According to r2SCAN, Ni$_2$La$_3$S$_6$ (I4/mmm, no. 139) (+2.4% (001) biaxial strain) has a density of states within about 0.4 eV of the Fermi energy of 0.479 states/eV per atom, a strain energy of 14.04 meV/atom and a direction-averaged in-plane stress σ$_{ip}$ (positive for tension) of 4.061 GPa.

As measured, AlFe2B2 (orthorhombic AlFe2B2 type, Cmmm) has an ordered moment of 1.4 μB (for Fe, neutron powder diffraction). According to LDA, AlFe$_2$B$_2$ (Cmmm, no. 65) (up-up-down spin configuration) has a density of states within about 0.4 eV of the Fermi energy of 0.722 states/eV per atom, a spin polarisation in the vicinity of the Fermi level of -4.56 %, a largest single-site spin moment (m$_{max}$) of 0.847 μB and an energy referenced to the calculation started from parallel spins of 17.81 meV per Fe atom.